Simulation summary

With DFT-HSE06, we obtain for Ca₂LiIBr₂ClF (space group No. 2) a calculated smallest direct band-gap energy Eg,dir of 5.82 eV.
With DFT-HSE06, we obtain for Ca3CdZnAs2S2 (space group R-3m) a calculated smallest direct band-gap energy Eg,dir of 1.52 eV and a calculated Eg (with SOC) of 1.42 eV.
With DFT-HSE06, we obtain for HgCd3S4 (space group P-43m) a calculated smallest direct band-gap energy Eg,dir of 1.66 eV.
Calculations on Al₃Au₂AgO₆ (space group No. 12) with DFT-HSE06 yield a calculated smallest direct band-gap energy Eg,dir of 2.23 eV.
Calculations on Na3Y4AgSe2S6 (space group R-3m) with DFT-HSE06 yield a calculated smallest direct band-gap energy Eg,dir of 3.06 eV and a calculated Eg (with SOC) of 2.86 eV.
With DFT-HSE06, we obtain for ZrCu₂BaS₄ (space group No. 17) a calculated smallest direct band-gap energy Eg,dir of 2.58 eV and a calculated Eg (with SOC) of 2.43 eV.
With DFT-HSE06, we obtain for ordered BiTeO₃I₀.₅Br₀.₅ (space group No. 14) a calculated smallest direct band-gap energy Eg,dir of 3.50 eV, a calculated Eg (with SOC) of 2.97 eV, a crystal density of 6.19 g/cm^3 and an E_compound − E_competing phases of 4 meV atom⁻¹.
Calculations on Al₂BiO₃F₃ (space group No. 62) with DFT-HSE06 yield a calculated smallest direct band-gap energy Eg,dir of 4.01 eV.
With DFT-HSE06, we obtain for In₂C₃N₆ (space group No. 150) a calculated smallest direct band-gap energy Eg,dir of 2.89 eV and a calculated Eg (with SOC) of 2.87 eV.
With r2SCANh, we obtain for CrMnLiO₄ (space group No. 91) a calculated smallest direct band-gap energy Eg,dir of 3.14 eV, a crystal density of 4.37 g/cm^3 and an E_compound − E_competing phases of -39 meV atom⁻¹.
With DFT-PBEsol, we obtain for Ti₂YRbO₆ (space group No. 123) a calculated smallest direct band-gap energy Eg,dir of 2.79 eV.
With DFT-r2SCAN, we obtain for MoSnO₄ (space group No. 62) a calculated smallest direct band-gap energy Eg,dir of 2.59 eV.
Calculations on CuNaTe (space group No. 194) with DFT-HSE06 yield a calculated smallest direct band-gap energy Eg,dir of 1.69 eV and a calculated Eg (with SOC) of 1.51 eV.
With DFT-HSE06, we obtain for V₇BiSr₈K₈O₃₂ (space group No. 1) a calculated smallest direct band-gap energy Eg,dir of 3.69 eV.
Experiment gives PbBa2O4 (tetragonal, I4/mmm) a band gap of 1.7 eV (powder) and a density of 7.34 g/cm³. Calculations on PbBa₂O₄ (space group No. 64) with DFT-HSE06 yield a calculated smallest direct band-gap energy Eg,dir of 2.64 eV, a calculated Eg (with SOC) of 2.58 eV, a crystal density of 7.35 g/cm^3 and an E_compound − E_competing phases of -27 meV atom⁻¹.
With DFT-HSE06, we obtain for BaSrCuScO3Te (space group P4/nmm) a calculated smallest direct band-gap energy Eg,dir of 2.36 eV and a calculated Eg (with SOC) of 2.13 eV.